Simulation summary

* Sr2YAgSe4 (P2/m): HSE06 hybrid DFT calculated band gap 1.65 eV
* InAu2Y3 (P4/mmm, No. 123): vdW-DF-cx energy of formation -0.78 eV/atom
* double perovskite strontium aluminum tantalate, +2.4% axial strain in the [001] direction: HSE06 hybrid DFT density 6.686 g/cm³, mean distance to the nearest neighbour 2.088 Å, shortest distance from Al to its first shell of neighbours 1.895 Å, longest distance from Al to its first shell of neighbours 1.985 Å, mean transverse strain -0.629 %
* Pb4SnS5 (R-3m): r2SCAN meta-GGA volume 26.2 Å³/atom
* Al2Ru2LaB (P4/mmm, No. 123): HSE06 hybrid DFT calculated band gap 0.00 eV
* Mo3AsP2 (R32): GGA-PBEsol energy of formation -0.58 eV/atom
* Cs2K2Mg4SbP3 (I4mm): DFT-LDA elastic Debye temperature 236.1 K
* Cu3NiY4 (P4/mmm, No. 123): r2SCAN+rVV10 volume 20.1 Å³/atom
* cooperite (platinum monosulfide): GGA-PBEsol (remark: without LO-TO splitting) top optical phonon 477 cm-1
* Sc3C2 (P-3m1, No. 164), 10 GPa: r2SCAN+rVV10 volume 13.7 Å³/atom
* Ni2PtCu3 (P3m1, No. 156): v2-sregTM density of states within about 0.2 eV of the Fermi level 0.751 states/eV per atom, spin polarisation near the Fermi level -52.93 %, largest spin moment on one atom 0.598 μB
* pyrite-type SiN2, +1.5% axial strain in the [110] direction: r2SCAN meta-GGA density 4.207 g/cm³, mean distance to the nearest neighbour 1.613 Å, shortest distance from Si to its first shell of neighbours 1.888 Å, longest distance from Si to its first shell of neighbours 1.912 Å, mean transverse strain -0.148 %
* K2CdSnO4 (I-4): GGA-PBEsol lowest optical phonon at the zone centre (negative if imaginary) 82.82 cm⁻¹, mean electronic relative permittivity 3.601, long-wavelength refractive index (mean over directions) 1.898, birefringence (extraordinary less ordinary index) -0.008
* AlMnW (I4mm, No. 107): MACE-MPA-0 (machine-learned potential) energy of formation -0.17 eV/atom
* La2YTl3Se6 (C2/m): r2SCAN meta-GGA volume 31.3 Å³/atom
* GaCd2AgSe4 (I-42m, No. 121): r2SCAN meta-GGA lattice constant a 6.082 Å, lattice constant c 11.61 Å, density 5.556 g/cm³, mean distance to the nearest neighbour 2.509 Å; vs experiment: GaCd2AgSe4 (orthorhombic wurtzite superstructure): density = 5.763 g/cm³ (calculated from lattice parameters)
* HOF (P212121, No. 19), 4 GPa: MACE-MPA-0+D3(BJ) (machine-learned potential) (remark: doubtful: it relaxed to a cell whose proportions differ from the given one's by over 8%) lowest optical phonon at the zone centre (negative if imaginary) 111.7 cm⁻¹
* La2GeTiO6 (R-3, No. 148): GGA-PBEsol (remark: without LO-TO splitting) top optical phonon 626 cm-1
* SnZnAgNaS4 (I-4, No. 82): GGA-PBEsol volume 23.2 Å³/atom
* Heusler alloy Ru2TiGe: r2SCAN meta-GGA shear modulus (Hill average) 131.8 GPa, Young's modulus (Hill average) 336.2 GPa, elastic constant C11 442.5 GPa, elastic constant C12 153.0 GPa, elastic constant C44 123.8 GPa, Poisson's ratio (Hill average) 0.275
* SnBaNa2Cl6 (R3, No. 146): r2SCAN meta-GGA (remark: without LO-TO splitting) top optical phonon 213 cm-1
* scandium orthovanadate (P2/c, No. 13): r2SCAN+D3(BJ)-ATM volume 10.1 Å³/atom; vs experiment: ScVO4 (I41/amd): volume = 11.79 Å³/atom (296 K, diffraction)
* Ni2Ag5 (C2/m): r2SCAN meta-GGA density of states within about 0.2 eV of the Fermi level 0.578 states/eV per atom
* Ga4TeSeS2 (Cm, No. 8), (100) in-plane biaxial strain of +1%: PET-OMAD-S+D3(BJ) (machine-learned potential) (remark: without LO-TO splitting) top optical phonon 333 cm-1
* tetragonal SrHfO3 (I4/mcm), +4.5% biaxial strain in the (100) plane, other dimensions held: GGA-PBEsol lowest optical phonon at the zone centre (negative if imaginary) -62.74 cm⁻¹, mean electronic relative permittivity 4.492, long-wavelength refractive index (mean over directions) 2.119
* InAlLa2Ca4O2 (I4/mmm, No. 139): HSE06 hybrid DFT volume 24.0 Å³/atom
* CoCa2O3 (Immm, No. 71): HSE06 hybrid DFT energy of formation -2.41 eV/atom
* Al2VTi2 (Amm2, No. 38): PET-OMAD-S (machine-learned potential) volume 15.1 Å³/atom
* MAX-phase V2CGe: DFT-LDA density of states within about 0.2 eV of the Fermi level 0.656 states/eV per atom
* V2NbSi6 (C222, No. 21): MS2 (remark: doubtful: it includes the strain energy of another functional's geometry) energy of formation -0.35 eV/atom
* Y2LaInO (P4/mmm), on the lattice of Y2ScInO: HSEsol density of states within about 0.2 eV of the Fermi level 0.398 states/eV per atom
* chalcopyrite beryllium silicon nitride: GGA-PBEsol energy of formation -1.37 eV/atom